DFT results

triclinic Pb7SnSe3Te5 (P1)
functional: HSE06
theoretical largest spacing between adjacent energy levels near the Fermi level: 0.613 eV
theoretical HOMO-LUMO energy gap ΔE_HL: 0.613 eV

orthorhombic Ge2N2O (Cmc21), substitutional P impurity at the N site, dopant: P, 4.17%
functional: DD-r2SCANH
theoretical largest spacing between adjacent energy levels near the Fermi level: 5.168 eV
theoretical HOMO-LUMO energy gap ΔE_HL: 5.168 eV

rhombohedral In2Ga2Al3P7 (R3m)
functional: r2SCAN
theoretical largest spacing between adjacent energy levels near the Fermi level: 1.423 eV
theoretical HOMO-LUMO energy gap ΔE_HL: 1.423 eV

tetragonal LaBi2O4I (P4/mmm)
functional: DD-r2SCANH
theoretical largest spacing between adjacent energy levels near the Fermi level: 2.419 eV
theoretical HOMO-LUMO energy gap ΔE_HL: 2.419 eV

triclinic Lu2V2SeO7 (P1), short dopant–dopant distance
functional: DD-RSH-CAM
theoretical largest spacing between adjacent energy levels near the Fermi level: 3.259 eV
theoretical HOMO-LUMO energy gap ΔE_HL: 3.259 eV
total magnetization of the cell: 2 μB
largest local spin magnetic moment μ_spin: 0.831 μB

In3GaP2As2 (R3m), Sb substituting for P (site 1 of 4), 1 in 12
functional: HSE06
theoretical largest spacing between adjacent energy levels near the Fermi level: 0.605 eV
theoretical HOMO-LUMO energy gap ΔE_HL: 0.605 eV

tetragonal TiSn2O6 (P42/mnm), substitutional N impurity at the O site (site 2 of 2), 1/24 substitution
functional: HSE06
theoretical largest spacing between adjacent energy levels near the Fermi level: 2.994 eV
theoretical HOMO-LUMO energy gap ΔE_HL: 2.994 eV
total magnetization of the cell: 1 μB
largest local spin magnetic moment μ_spin: 0.764 μB

monoclinic Ba2HfSe4 (P21/m)
functional: HLE17
theoretical largest spacing between adjacent energy levels near the Fermi level: 2.813 eV
theoretical HOMO-LUMO energy gap ΔE_HL: 2.813 eV

tetragonal ordered GaAs0.8Sb0.2 (I-4), substitutional Pb impurity at the Ga site (next to 4 As), 1/20 substitution
functional: HSE06
theoretical largest spacing between adjacent energy levels near the Fermi level: 0.701 eV
theoretical HOMO-LUMO energy gap ΔE_HL: 0.000 eV

davemaoite (CaSiO3) (Pm-3m), substitutional Sr impurity at the Ca site, dopant: Sr, 25%
functional: evGW@r2SCAN
theoretical largest spacing between adjacent energy levels near the Fermi level: 6.868 eV
theoretical HOMO-LUMO energy gap ΔE_HL: 6.868 eV

triclinic Ba2LaRuO6 (P-1), substitutional Sc impurity at the Ba site, 1/6 substitution
functional: LC-ωPBE
remark: not the ground state; doubtful
theoretical largest spacing between adjacent energy levels near the Fermi level: 6.364 eV

trigonal In5GaP2As4 (P3m1), neutral In vacancy defect (site 5 of 5), periodic cell with 48 atoms
functional: HSE06
theoretical largest spacing between adjacent energy levels near the Fermi level: 0.204 eV
theoretical HOMO-LUMO energy gap ΔE_HL: 0.000 eV

perovskite BaSnO3, substitutional Si impurity at the Sn site, 1/8 substitution
functional: HSE06
theoretical largest spacing between adjacent energy levels near the Fermi level: 2.267 eV
theoretical HOMO-LUMO energy gap ΔE_HL: 2.267 eV
lab value: undoped BaSnO3 (cubic perovskite, Pm-3m): band gap = 2.95 eV (single crystal, optical transmission)

orthorhombic MnPt3O6 (Cmmm)
functional: HSE06
remark: not the ground state
theoretical largest spacing between adjacent energy levels near the Fermi level: 1.163 eV
theoretical HOMO-LUMO energy gap ΔE_HL: 1.163 eV
largest local spin magnetic moment μ_spin: 4.595 μB

Li5AuO4 (C2/m)
functional: DD-PBE0
theoretical largest spacing between adjacent energy levels near the Fermi level: 5.014 eV
theoretical HOMO-LUMO energy gap ΔE_HL: 5.014 eV

ε-In2S3, substitutional Cu impurity at the In site, 1/12 substitution
functional: HISS
remark: doubtful
theoretical largest spacing between adjacent energy levels near the Fermi level: 1.052 eV
lab value: undoped In2S3 (β, I41/amd): band gap = 2.1 eV (indirect)

tetragonal KAg2PSe4 (I-42m), substitutional Sb impurity at the P site, 1/4 substitution
functional: PBEsol
remark: doubtful: the result may have an error that comes from the set-up or the analysis
theoretical largest spacing between adjacent energy levels near the Fermi level: 0.224 eV

AlCl3, substitutional Zn impurity at the Al site in a sheet, 1/8 substitution
functional: HISS
theoretical largest spacing between adjacent energy levels near the Fermi level: 6.927 eV
theoretical HOMO-LUMO energy gap ΔE_HL: 0.270 eV
total magnetization of the cell: 1 μB
largest local spin magnetic moment μ_spin: 0.220 μB

orthorhombic Cu2InAlO4 (Pmma)
functional: DSH
theoretical largest spacing between adjacent energy levels near the Fermi level: 3.133 eV
theoretical HOMO-LUMO energy gap ΔE_HL: 3.133 eV

monoclinic SnGe2Si3N8 (Pm), neutral N vacancy defect (site 6 of 8), periodic cell with 28 atoms
functional: HSE06
remark: doubtful: the run may have ended in a false, metastable or unconverged electronic or spin state
theoretical largest spacing between adjacent energy levels near the Fermi level: 1.177 eV
theoretical HOMO-LUMO energy gap ΔE_HL: 0.000 eV
total magnetization of the cell: 0.000 μB
largest local spin magnetic moment μ_spin: 0.000 μB

monoclinic MgCd3Sn2O8 (Pm), neutral Cd on the Mg site, periodic cell with 56 atoms
functional: HSE06
theoretical largest spacing between adjacent energy levels near the Fermi level: 2.484 eV
theoretical HOMO-LUMO energy gap ΔE_HL: 2.484 eV

monoclinic In4Ga3AlP8 (Pm), neutral In vacancy defect (site 1 of 4), periodic cell with 32 atoms
functional: HSE06
remark: doubtful: the moment doesn't fit the electron count, so bands are partly filled on this k-mesh
theoretical largest spacing between adjacent energy levels near the Fermi level: 0.935 eV
theoretical HOMO-LUMO energy gap ΔE_HL: 0.000 eV
total magnetization of the cell: 1.5 μB
largest local spin magnetic moment μ_spin: 0.484 μB

M-type LuTaO4 (C2/c)
functional: mTASK
theoretical largest spacing between adjacent energy levels near the Fermi level: 5.411 eV
theoretical HOMO-LUMO energy gap ΔE_HL: 5.411 eV

trigonal Be4CdZn3Te8 (P3m1), substitutional Bi impurity at the Zn site (site 2 of 3), dopant: Bi, 11.1%
functional: HSE06
theoretical largest spacing between adjacent energy levels near the Fermi level: 1.560 eV
theoretical HOMO-LUMO energy gap ΔE_HL: 0.000 eV

orthorhombic SiO2 (P212121)
functional: GW (G0W0@r2SCAN)
theoretical largest spacing between adjacent energy levels near the Fermi level: 8.986 eV
theoretical HOMO-LUMO energy gap ΔE_HL: 8.986 eV
lab value: SiO2 (quartz, P3121): band gap = 9.0 eV (approximate)

beta-Sr2SiO4 (P21/c)
functional: HSE06
theoretical largest spacing between adjacent energy levels near the Fermi level: 6.213 eV
theoretical HOMO-LUMO energy gap ΔE_HL: 6.213 eV

monoclinic MgCd2Te3 (Cc), substitutional Pb impurity at the Cd site (site 2 of 2), 1/12 substitution
functional: HSE06
theoretical largest spacing between adjacent energy levels near the Fermi level: 1.537 eV
theoretical HOMO-LUMO energy gap ΔE_HL: 1.537 eV

spinel ZnGa2O4
functional: DD-r2SCANH
theoretical largest spacing between adjacent energy levels near the Fermi level: 5.644 eV
theoretical HOMO-LUMO energy gap ΔE_HL: 5.644 eV

wolframite-type ScNbO4 (P2/c), Mn substituting for Sc, 1 in 4
functional: DD-r2SCANH
theoretical largest spacing between adjacent energy levels near the Fermi level: 2.991 eV
theoretical HOMO-LUMO energy gap ΔE_HL: 2.991 eV
total magnetization of the cell: 4 μB
largest local spin magnetic moment μ_spin: 3.553 μB
lab value: undoped ScNbO4 (monoclinic wolframite-type, P2/c): band gap = 4.8 eV (powder, UV-vis diffuse reflectance)

rhombohedral ZnInPS (R3m)
functional: LDA
theoretical largest spacing between adjacent energy levels near the Fermi level: 0.763 eV
theoretical HOMO-LUMO energy gap ΔE_HL: 0.763 eV

monoclinic Cd2OS (Cm)
functional: RS-DDH
theoretical largest spacing between adjacent energy levels near the Fermi level: 1.286 eV
theoretical HOMO-LUMO energy gap ΔE_HL: 1.286 eV

KAuSe2 (P4/mbm)
functional: HSE06
theoretical largest spacing between adjacent energy levels near the Fermi level: 1.740 eV
theoretical HOMO-LUMO energy gap ΔE_HL: 1.740 eV